Calculated properties

When PbTiO3 (tetragonal, P4mm) is measured, the formation enthalpy is -1145.2 kJ/mol (298 K). Within DFT (PBEsol), the lead titanium oxide PbTiO3 in No. 160 (remark: doubtful: it includes the strain energy of another functional's geometry) is found to have a formation energy of -2.35 eV atom⁻¹. Within GFN1-xTB (tight binding), hcp Pd in No. 194 (+2% biaxial strain parallel to (10-10)) is found to have a lowest zone-center optical phonon frequency (negative if imaginary) of 50.67 cm^-1. the zirconium platinum sulfide ZrPtS4 in No. 13 was studied in PBE+D3(BJ), where its shortest center-to-vertex distance in the S coordination polyhedron equals 2.397 Å and its maximum first-shell S–neighbour separation r_max equals 2.587 Å. Within LAK, KCu2PBr in I4mm (at 2 GPa) is found to have a density of states within about 0.2 eV of the Fermi energy of 0.257 states/eV per atom. Within PET-OMat-S (machine-learned potential), Mo6TlSe8 in R-3 is found to have a formation energy of -0.51 eV atom⁻¹. In experiments on unstrained MnS2 (Pa-3), the volume is 18.76 Å³/atom (diffraction). the manganese sulfide MnS2 in No. 58 (+1.5% [100] uniaxial strain) was studied in AM05, where its atomic volume equals 13.5 Å³ per atom. the tantalum tungsten hafnium carbide Ta4WHf2C7 in No. 8 was studied in WC, where its density of states within about 0.4 eV of the Fermi energy equals 0.275 states/eV per atom. intermetallic Eu2Hg6Al in No. 12 was studied in PBE+U, where its atomic volume equals 27.3 Å³ per atom. Within GFN1-xTB (tight binding), ordered In0.5Ga0.5N in No. 115 (+1% [100] uniaxial strain) is found to have an atomic volume of 14.9 Å³ per atom. Within SevenNet-0 (machine-learned potential), Cd3SeTe2 in No. 119 is found to have a single-crystal elastic constant C44 of 13.88 GPa, a Poisson's ratio ν_H in the Hill approximation of 0.373, a polycrystalline longitudinal elastic wave velocity v_l of 3.010 km/s, a shear sound speed (polycrystalline) of 1.354 km/s and a Debye temperature from elastic wave velocities of 140.1 K. Within PBE+D3(BJ), ZrSnS2Se2 in No. 6 is found to have an atomic volume of 23.9 Å³ per atom. Within DFT (PBEsol), AuGaAl in F-43m is found to have a lowest zone-center optical phonon frequency (negative if imaginary) of 160.3 cm^-1. HfTi2VO8 in Cm (+1.5% biaxial strain in the (001) plane) was studied in PBE+U, where its magnetic moment equals 0.08 μB/atom. Within SevenNet-l3i5 (machine-learned potential), MoHfP2 in P-3m1 is found to have a formation energy of -0.90 eV atom⁻¹. Within DFT (PBE), Si3Sb4 in P63/m is found to have a formation energy of 0.38 eV atom⁻¹. Within DFT (PBE), MnFeGa2F10 in C2/m (+3% biaxial strain in the (001) plane, other dimensions held) is found to have a magnetic moment of 0.64 μB/atom.